AgBiCr4O14 (I4): theory against experiment

### Volume
| source | value | notes |
|---|---|---|
| measured | 14.67 Å³/atom | diffraction |
| r2SCAN meta-GGA | 14.68 Å³/atom | calculated |
| DFT (PBE) | 15.44 Å³/atom | calculated |